Calculated properties

formula, symmetry, system, functional, remark, real part of the refractive index, birefringence δ, experiment
SmScO3, Pnma, -, r2SCANh, "of the electrons alone, at long wavelengths", 2.06, 0.0541, "SmScO3 (Pnma): refractive index 2.07 (film, ellipsometry at 400 nm)"
2H-GaS, -, -, r2SCAN0, "of the electrons alone, at long wavelengths", 2.27, 0.384, refractive index 2.715 (at 633 nm)
BaSO4, Pnma, -, RPBE, "of the electrons alone, at long wavelengths", 1.64, 0.0123, "refractive index 1.64 (pigment), size of the birefringence 0.012 (barite, at 589 nm, approximate value)"
copper metaborate CuB2O4, -, -, HSE06+D3, "of the electrons alone, at long wavelengths", 1.77, 0.0221, "refractive index 1.75 (at 589 nm), size of the birefringence 0.0031 (at 800 nm, 293 K, static birefringence at the 1.55 eV probe energy)"
Ba2TiGe2O8, Cmm2, -, BLYP, "of the electrons alone, at long wavelengths", 1.84, 0.0471, -
YVO4, I41/amd, -, PBE+U, "of the electrons alone, at long wavelengths", 2.05, 0.209, "refractive index 1.97 (at 800 nm), size of the birefringence 0.2268 (single crystal, at 589 nm, positive uniaxial)"
aragonite CaCO3, Pnma, -, RPBE, "of the electrons alone, at long wavelengths", 1.66, 0.172, "refractive index 1.632 (aragonite, at 589 nm, mean of principal indices), size of the birefringence 0.155 (aragonite, at 589 nm)"
Na2SO4-V, -, -, DFT-PBE, "of the electrons alone, at long wavelengths", 1.50, 0.0152, "refractive index 1.485 (at 589 nm), size of the birefringence 0.015 (thenardite, single crystal, at 589 nm)"
YIG (Y3Fe5O12), -, -, DFT-PBEsol, "of the electrons alone, at long wavelengths", 3.29, 0.000, "refractive index 2.22 (single crystal, at 1153 nm)"
bixbyite Sc2O3, -, -, PBE0, "of the electrons alone, at long wavelengths", 1.98, 0.000, refractive index 1.994 (at 589 nm)
2H-MoSe2, P63/mmc, -, revPBE, "it relaxed far from the starting structure; of the electrons alone, at long wavelengths", 2.93, 1.87, "refractive index 4.93 (2H, at 590 nm, Kramers-Kronig reflectivity), size of the birefringence 1.44 (layered, uniaxial, at 1550 nm, optically negative, spectroscopic ellipsometry)"
BaNd2ZnO5, I4/mcm, -, r2SCANh, "of the electrons alone, at long wavelengths", 2.05, 0.0198, -
orthorhombic CuGeO3, -, r2SCAN+rVV10 optimized structure, DFT-HSE06, "on the structure from r²SCAN+rVV10, of the electrons alone, at long wavelengths", 1.87, 0.149, -
ilmenite MgTiO3, -, -, DFT (LDA), "of the electrons alone, at long wavelengths", 2.18, 0.293, "refractive index 2.19 (geikielite (hexagonal), mean index)"
Sr3Cr2O8, R-3m, on the r2SCAN+U structure, r2SCAN+U with independent particles and r2SCAN+U's gap, at long wavelengths, 2.34, 0.148, -
B1 CsF, -, -, HSEsol, "of the electrons alone, at long wavelengths", 1.51, 0.000, refractive index 1.48 (at 390 nm)